First-principles data

* monoclinic Al5Tc2 (C2/m, no. 12): BEEF-vdW volume 15 Å³ per atom
* orthorhombic NaOCN (Pnma, no. 62): DFT (PBE) magnetic moment 0.0 Bohr magnetons per atom
* orthorhombic Re3P (Cmcm, no. 63): DFT (PBE) ΔHf -0.1 eV per atom
* tetragonal NiLi2F6 (P42/mnm, no. 136): r2SCAN meta-GGA ΔHf -2.4 eV per atom
* cubic PtV3 (Pm-3m, no. 221), no spin: r2SCAN meta-GGA volume 14 Å³ per atom [expt.: PtV3 (Pm-3m): volume = 15.04 Å³/atom (diffraction)]
* tetragonal MgRbP (P4/nmm, no. 129): DFT (PBE) volume 27 Å³ per atom
* tetragonal AgLuS2 (I41md, no. 109): HSE06 hybrid DFT magnetic moment 0.0 Bohr magnetons per atom
* orthorhombic GaFeTeO6 (Cmmm, no. 65): r2SCAN+U ΔHf -1.6 eV per atom
* tetragonal Ni2Li5O2F5 (I4/mmm, no. 139): r2SCAN+U ΔHf -2.6 eV per atom
* monoclinic HfCdCs2O4 (P2/m, no. 10): HSE06 hybrid DFT calculated minimum direct band gap 4.06 eV
* triclinic Fe4Sr3Li3N6 (P1, no. 1): DFT (PBE) ΔHf -0.5 eV per atom
* hexagonal Pd2NaH2 (P6/mmm, no. 191): r2SCAN meta-GGA magnetic moment 0.0 Bohr magnetons per atom
* rhombohedral Ga4B6O15 (R3, no. 146): r2SCAN meta-GGA ΔHf -2.4 eV per atom
* monoclinic Ta2O3Cl4 (C2/m, no. 12): r2SCAN+D4 magnetic moment 0.0 Bohr magnetons per atom
* MgTi2Ag2 (I4/mmm): r2SCAN meta-GGA shear modulus G 45 GPa, elastic modulus 118 GPa
* cubic Os3UPa4 (Im-3m, no. 229): r2SCAN meta-GGA volume 20 Å³ per atom
* brownmillerite-type Co2Ca2O5 (Pnma, no. 62): r2SCAN+U maximum spin polarization of the current over all directions 0.0 %, maximal altermagnetic spin-splitting energy 0.00 eV, avg. altermagnetic splitting ΔE_avg 0.000 eV
* Na2MgPdH6 (Fm-3m): r2SCAN meta-GGA magnetic moment 0.0 Bohr magnetons per atom
* ScVRe (Imma): r2SCAN meta-GGA calculated density 9.26 g/cm^3, energy above the lowest-energy combination of other phases 73 meV atom⁻¹, atomisation energy per atom 5.63 eV per atom, density of states at the Fermi level 1.44 per eV per atom
* LiGaSnSe4 (I-4): r2SCAN+rVV10 ΔHf -0.8 eV per atom
* beta-FeNaO2: r2SCANh volume 13 Å³ per atom [expt.: volume = 13.60 Å³/atom (diffraction)]
* trigonal ordered Rb0.5K0.5BeVO4 (P-3m1, no. 164): r2SCAN+rVV10 calculated minimum direct band gap 3.62 eV
* rhombohedral RuKO3 (R-3c, no. 167): HSE06 hybrid DFT calculated band-gap energy 2.2 eV
* CsRbPa2S6 (P21/m): HSE06 hybrid DFT calculated minimum direct band gap 2.78 eV
* AgCl9 (P1): DFT (PBE) calculated density 2.11 g/cm^3, energy above the lowest-energy combination of other phases -19 meV atom⁻¹, atomisation energy per atom 1.67 eV per atom
* CsTmCdTe3 (Cmcm): r2SCAN meta-GGA volume 38 Å³ per atom [expt.: volume = 36.54 Å³/atom (293 K, diffraction)]
* orthorhombic In2PtMg (Cmcm, no. 63): r2SCAN meta-GGA volume 21 Å³ per atom
* La3NiO6 (P2/m): r2SCAN meta-GGA (remark: the magnetic order is undecided) maximum atomic magnetic moment μ_max 0.76 μ_B, spontaneous magnetization 0.08 T, FM stabilisation energy against the most favourable competing order 0.0 meV per magnetic atom
* orthorhombic Ta2Ti5MnO16 (Pmmm, no. 47): r2SCAN+U calculated density 5.78 g/cm^3, energy above the lowest-energy combination of other phases 36 meV atom⁻¹
* Ac2GeBr2 (R-3m): r2SCAN+rVV10 calculated ΔE (lowest direct gap − fundamental gap, free-standing 1L) 0.00 eV, depth of the highest occupied state below the vacuum level in an isolated layer 4.71 eV, vacuum level offset ΔE_vac between the two sides of an isolated layer 0.00 eV, calculated ΔEg (free-standing 1L − bulk) 0.08 eV, total magnetic moment per area of an isolated single layer 0 μB per nm²
* orthorhombic AlRbF4 (Cmcm, no. 63): r2SCAN meta-GGA ΔHf -3.6 eV per atom
* tetragonal CeSiO4 (I41/amd, no. 141): r2SCAN meta-GGA K0 167 GPa [expt.: bulk modulus = 171 GPa (zircon, powder, 300 K, high-pressure synchrotron XRD)]